Calculated properties

ordered RbO3I0.5Br0.5 (Cm) by PBEsol -> density 4.428 g/cm³, lattice constant a 6.375 Å, lattice constant b 6.218 Å, lattice constant c 8.971 Å, β of the conventional cell 92.06 °, mean distance from the Rb site to its 12 nearest neighbours 3.185 Å
ordered Hf0.5Zr0.5C (P4/mmm) by PBEsol -> density 9.760 g/cm³, mean distance to the nearest neighbour 2.320 Å
Sr4Bi2PN (Amm2) by r2SCAN -> density 5.458 g/cm³, mean distance to the nearest neighbour 2.878 Å, lattice constant a 5.642 Å, lattice constant b 4.085 Å, lattice constant c 21.47 Å, mean distance from the Bi site to its 2 nearest neighbours 3.187 Å
MoSSe (P3m1) by PBE+D3(BJ) -> density 6.199 g/cm³, mean distance to the nearest neighbour 2.454 Å, lattice constant a 3.211 Å, lattice constant c 24.83 Å, mean distance from the Mo site to its 6 nearest neighbours 2.464 Å; vs expt.: MoSSe (P3m1): a = 3.25 Å (film, 1 layer, 13 K, STM height profile)
WHfO5 (Pmm2) by PBE -> density 7.260 g/cm³, mean distance to the nearest neighbour 1.898 Å, lattice constant a 3.872 Å, lattice constant b 13.35 Å, lattice constant c 3.916 Å, mean distance from the Hf site to its 2 nearest neighbours 1.962 Å
Mo3V3Nb2 (Pmm2) by PBE -> density 8.404 g/cm³, mean distance to the nearest neighbour 2.652 Å, lattice constant a 3.142 Å, lattice constant b 4.496 Å, lattice constant c 8.761 Å, mean distance from the Nb site to its 14 nearest neighbours 2.924 Å
PtZrAs2Br2 (Pm) by rVV10 -> density 6.884 g/cm³, mean distance to the nearest neighbour 2.655 Å, lattice constant a 5.367 Å, lattice constant b 3.665 Å, lattice constant c 7.554 Å, β of the conventional cell 104.7 °
ZnO (P4/nmm) by PBE+D3(BJ) -> density 5.013 g/cm³, mean distance to the nearest neighbour 2.009 Å, lattice constant a 3.974 Å, lattice constant c 3.414 Å, mean distance from the Zn site to its 4 nearest neighbours 2.009 Å; vs expt.: ZnO (zincite, P63mc): density = 5.67 g/cm³
Mo3SSe5 (P3m1) by rev-vdW-DF2 -> density 6.690 g/cm³, mean distance to the nearest neighbour 2.528 Å, lattice constant a 3.273 Å, lattice constant c 19.13 Å, mean distance from the Mo site to its 6 nearest neighbours 2.536 Å
Ir3Fe (Pm-3m) by PBE (remark: not the ground state) -> density 18.75 g/cm³, mean distance to the nearest neighbour 2.705 Å, lattice constant a 3.826 Å, mean distance from the Fe site to its 12 nearest neighbours 2.705 Å; vs expt.: density = 19.3 g/cm³ (chengdeite, X-ray density), a = 3.792 Å (chengdeite)
BiTlTe2 (I4/mcm) by PBEsol -> density 8.367 g/cm³, mean distance to the nearest neighbour 3.165 Å, lattice constant a 8.319 Å, lattice constant c 7.669 Å, mean distance from the Bi site to its 4 nearest neighbours 3.033 Å; vs expt.: BiTlTe2 (rhombohedral, R-3m): density = 8.06 g/cm³ (experimental density)
MnBaS3 (P63/mmc) by PBE -> density 4.267 g/cm³, mean distance to the nearest neighbour 2.551 Å, lattice constant a 6.733 Å, lattice constant c 5.717 Å, mean distance from the Ba site to its 12 nearest neighbours 3.436 Å
GaAgPtZn (F-43m) by PBEsol -> density 12.04 g/cm³, mean distance to the nearest neighbour 2.697 Å, lattice constant a 6.228 Å, mean distance from the Zn site to its 8 nearest neighbours 2.697 Å
BaSrMn2O6 (Fm-3m) by PBE (remark: not the ground state) -> density 6.033 g/cm³, mean distance to the nearest neighbour 2.111 Å, lattice constant a 7.799 Å, mean distance from the Mn site to its 6 nearest neighbours 1.950 Å
PbGeSSe (R3m) by PBEsol -> density 6.896 g/cm³, mean distance to the nearest neighbour 2.776 Å, lattice constant a 4.024 Å, lattice constant c 20.14 Å, mean distance from the Ge site to its 6 nearest neighbours 2.765 Å
Nb2Se5 (I4/mmm) by LDA -> density 3.591 g/cm³, mean distance to the nearest neighbour 2.417 Å, lattice constant a 6.719 Å, lattice constant c 11.90 Å, mean distance from the Se site to its 2 nearest neighbours 2.435 Å
ordered Zr0.75Ti0.25S2 (Pmm2) by LDA -> density 4.222 g/cm³, mean distance to the nearest neighbour 2.480 Å, lattice constant a 4.255 Å, lattice constant b 8.635 Å, lattice constant c 6.188 Å, mean distance from the S site to its first shell of neighbours 2.771 Å
Au (Im-3m) by PBEsol -> density 19.20 g/cm³, mean distance to the nearest neighbour 2.808 Å, lattice constant a 3.242 Å, mean distance from the Au site to its 8 nearest neighbours 2.808 Å; vs expt.: Au (fc cubic, Fm-3m): density = 19.3 g/cm³ (293 K)
ScK3Cl6 (Fm-3m) by r2SCAN -> density 1.989 g/cm³, mean distance to the nearest neighbour 2.789 Å, lattice constant a 10.78 Å, mean distance from the K site to its first shell of neighbours 3.636 Å
ordered AlTe0.5Se0.25S0.25 (P3m1) by PBE+D3(BJ) -> density 3.700 g/cm³, mean distance to the nearest neighbour 2.517 Å, lattice constant a 3.857 Å, lattice constant c 16.52 Å, mean distance from the Al site to its 4 nearest neighbours 2.540 Å
cyclododecasulfur (S) by r2SCAN+D3(BJ) -> density 2.081 g/cm³, mean distance to the nearest neighbour 2.049 Å, lattice constant b 9.103 Å, lattice constant c 14.56 Å, shortest distance from S to another atom 2.048 Å; vs expt.: density = 2.02 g/cm³ (cyclododecasulfur (S12), orthorhombic, single crystal, X-ray), a = 4.725, b = 9.104, c = 14.532 Å (diffraction, on the paper's own axes)
MgTi2O4 (Fd-3m), +1% biaxial strain in the (001) plane by r2SCAN -> density 3.963 g/cm³, mean distance to the nearest neighbour 1.989 Å, shortest distance from Ti to its first shell of neighbours 2.057 Å, longest distance from Ti to its first shell of neighbours 2.065 Å, strain normal to the (001) plane -1.202 %; vs expt.: unstrained MgTi2O4 (spinel, Fd-3m): density = 4.05 g/cm³ (pycnometry)
Hf4Ta3 (Imm2) by LDA -> density 15.53 g/cm³, mean distance to the nearest neighbour 2.819 Å, lattice constant a 2.872 Å, lattice constant b 4.642 Å, lattice constant c 20.16 Å, mean distance from the Ta site to its 12 nearest neighbours 3.001 Å
FeSb2 (Pnnm) by PBE -> density 8.026 g/cm³, mean distance to the nearest neighbour 2.574 Å, lattice constant a 5.752 Å, lattice constant b 6.508 Å, lattice constant c 3.309 Å, mean distance from the Fe site to its 6 nearest neighbours 2.576 Å; vs expt.: density = 8.154 g/cm³ (loellingite, 298 K), a = 5.82, b = 6.52, c = 3.19 Å (marcasite, single crystal, on the paper's own axes)
Sn2InAg (P-3m1) by PBEsol -> density 7.554 g/cm³, mean distance to the nearest neighbour 2.853 Å, lattice constant a 4.524 Å, lattice constant c 5.705 Å, mean distance from the Ag site to its 8 nearest neighbours 2.853 Å
1T-HfS2 (P-3m1) by PBE+D3(BJ) -> density 6.204 g/cm³, mean distance to the nearest neighbour 2.541 Å, lattice constant a 3.606 Å, lattice constant c 5.768 Å, mean distance from the Hf site to its 6 nearest neighbours 2.541 Å; vs expt.: density = 6 g/cm³ (hexagonal), a = 3.635, c = 5.837 Å (octahedral coordination)
A15 Mo3Si by PBE -> density 8.874 g/cm³, mean distance to the nearest neighbour 2.527 Å, lattice constant a 4.908 Å, mean distance from the Mo site to its 14 nearest neighbours 2.852 Å; vs expt.: density = 8.97 g/cm³ (A15, X-ray), a = 4.898 Å (A15)
YbBa2SbO6 (Fm-3m) by PBE -> density 7.334 g/cm³, mean distance to the nearest neighbour 2.232 Å, lattice constant a 8.447 Å, mean distance from the Yb site to its 6 nearest neighbours 2.203 Å; vs expt.: a = 8.368 Å (diffraction)
HfZrS4 (Pmmn) by PBE -> density 5.332 g/cm³, mean distance to the nearest neighbour 2.544 Å, lattice constant a 4.396 Å, lattice constant b 4.399 Å, lattice constant c 12.81 Å, mean distance from the S site to its 2 nearest neighbours 2.545 Å
ordered BaZr0.5Hf0.5O3 (P4/mmm) by PBEsol -> density 7.319 g/cm³, mean distance to the nearest neighbour 2.253 Å, lattice constant a 4.172 Å, lattice constant c 8.347 Å, mean distance from the Hf site to its 4 nearest neighbours 2.079 Å
La2ScYO6 (P-3m1) by PBE -> density 5.101 g/cm³, mean distance to the nearest neighbour 2.306 Å, lattice constant a 3.808 Å, lattice constant c 13.16 Å, mean distance from the La site to its 5 nearest neighbours 2.296 Å
Nb2TaP3 (I4/mmm) by PBE -> density 7.809 g/cm³, mean distance to the nearest neighbour 2.503 Å, lattice constant a 3.582 Å, lattice constant c 15.24 Å, mean distance from the P site to its 6 nearest neighbours 2.536 Å